Comparing methods with experiment: thermal expansion at 300 K

LiF (Fm-3m): lab: 37 10⁻⁶/K (273 to 373 K); 34.17 10⁻⁶/K (cubic, X-ray lattice constants); 34 10⁻⁶/K (single crystal, at 273 or 293 K); 34.4 10⁻⁶/K (300 K) | calculated: DFT-LDA 27.41 10⁻⁶/K; GGA-PBE 36.03 10⁻⁶/K; GGA-PBEsol 31.08 10⁻⁶/K
sinoite (Si2ON2): lab: 4.3 10⁻⁶/K (ceramic, 298 to 1273 K); 3.55 10⁻⁶/K (polycrystal, 100% dense, 293 to 1073 K, differential dilatometry) | calculated: GGA-PBEsol 1.408 10⁻⁶/K; first-order quasi-harmonic phonons in HSE06 (with r2SCAN's k-mesh correction) 0.8 10⁻⁶/K; r²SCAN 1.1 10⁻⁶/K
2H-MoSe2 (P63/mmc): lab: 7.2 10⁻⁶/K (in the basal plane, 293 to 1073 K, X-ray diffraction) | calculated: r2SCAN+rVV10 7.1 10⁻⁶/K
Mn3O4 (I41/amd): lab: 8.8 10⁻⁶/K (298 to 1073 K) | calculated: r2SCAN+U 7.1 10⁻⁶/K
rock-salt MnO: lab: 14.1 10⁻⁶/K (273 to 973 K); 12.7 10⁻⁶/K (293 K); 13.2 10⁻⁶/K (manganosite, 298 K) | calculated: a learned potential, quasi-harmonic to first order, on a structure that the potential relaxed and DFT didn't 11.6 10⁻⁶/K
α-GeTe (R3m): lab: 23 10⁻⁶/K (298 K) | calculated: r2SCAN+rVV10 14.1 10⁻⁶/K; PET-OMAD-S (machine-learned potential) 11.94 10⁻⁶/K; GGA-PBEsol 13.55 10⁻⁶/K
Ir2Si (Pnma): lab: 9.37 10⁻⁶/K (powder, 298 to 1373 K, high-temperature X-ray diffraction) | calculated: r²SCAN 7 10⁻⁶/K
t-ZrO2: lab: 8.4 10⁻⁶/K (TZP ceramic); 10.4 10⁻⁶/K (tetragonal); 10.5 10⁻⁶/K (tetragonal, 273 to 1273 K); 10 10⁻⁶/K (tetragonal, ceramic, yttria-stabilised (Y-TZP)) | calculated: r²SCAN 10.7 10⁻⁶/K; GGA-PBEsol 10.29 10⁻⁶/K; PET-OMAD-S (machine-learned potential) 10.38 10⁻⁶/K
Zr2SnC MAX phase: lab: 8.3 10⁻⁶/K (211 MAX phase, polycrystal, dilatometry) | calculated: r2SCAN, quasi-harmonic to first order 7.7 10⁻⁶/K; GGA-PBEsol 7.6 10⁻⁶/K; PBEsol, quasi-harmonic to first order 7.4 10⁻⁶/K